{"compound": "Ag2H2F5", "space_group": "Immm", "method": "PET-OMAD-S (machine-learned potential)", "volume [Å³ per atom]": 13.1}
{"compound": "perovskite ErCrO3", "experimental value": "volume 10.83 Å³/atom (diffraction)", "method": "rigid-ion Morse (force field)", "volume [Å³ per atom]": 11.1}
{"compound": "LiGaO2", "space_group": "I-42d", "experimental value": "LiGaO2 (Pna21): volume 10.75 Å³/atom (diffraction)", "method": "MACE-MPA-0 (machine-learned potential)", "volume [Å³ per atom]": 11.3}
{"compound": "CdGa4Bi4S", "space_group": "R3m", "method": "DFT (r2SCAN)", "volume [Å³ per atom]": 30.8}
{"compound": "Be4Si3CN8", "space_group": "C2", "method": "PET-OMAD-S+D3(BJ) (machine-learned potential)", "volume [Å³ per atom]": 7.7}
{"compound": "Nb3B2", "space_group": "P4/mbm", "method": "DFT (PBEsol)", "volume [Å³ per atom]": 12.4}
{"compound": "Cr2Co5NiS8", "space_group": "I-4m2", "method": "DFT (r2SCAN)", "volume [Å³ per atom]": 16.5}
{"compound": "Sc5Bi3SbTe", "space_group": "Cm", "method": "MACE-MPA-0 (machine-learned potential)", "volume [Å³ per atom]": 26.7}
{"compound": "Li4ZnN2", "space_group": "R-3m", "method": "DFT (PBEsol)", "volume [Å³ per atom]": 10.2}
{"compound": "Pb6Se5Te", "space_group": "P-3m1", "method": "DFT (r2SCAN)", "volume [Å³ per atom]": 30.3}
{"compound": "TiFeP", "space_group": "Pnma", "method": "DFT (PBEsol)", "volume [Å³ per atom]": 11.9}
{"compound": "PdAuAgIn2", "space_group": "P3m1", "method": "HISS", "volume [Å³ per atom]": 20.0}
{"compound": "Pb5SnSeS5", "space_group": "Pm", "method": "DFT (r2SCAN)", "volume [Å³ per atom]": 26.9}
{"compound": "AcAt3", "space_group": "P63/m", "method": "DFT (r2SCAN)", "volume [Å³ per atom]": 46.9}
{"compound": "Ga8Al4AsPSb10", "space_group": "Cm", "method": "PET-OMAD-S (machine-learned potential)", "volume [Å³ per atom]": 27.5}
{"compound": "CsZnTlF4", "space_group": "Fmm2", "method": "GAM", "volume [Å³ per atom]": 19.6}